GLLB-SC predicts that ZrNF (F-43m, No. 216) has a theoretical minimum direct band gap of 6.256 eV.
PBE0@PBE gives ordered Ga0.75Al0.25N (P3m1, No. 156) (+3.6% shear deformation between [0001] and [1-100]) a theoretical minimum direct band gap of 4.093 eV. In the lab, Ga0.75Al0.25N (alloy, P63mc) shows a band gap of 3.95 eV (film, 106 nm, 300 K, spectroscopic ellipsometry).
DFT-PBEsol gives Al4GaInAs6 (P3m1, No. 156) (lattice fixed to that of InGaAl4P6) a theoretical minimum direct band gap of 1.021 eV.
PBEsol+U predicts that SnCdCu2O4 (C2/m, No. 12) has a theoretical minimum direct band gap of 0.902 eV.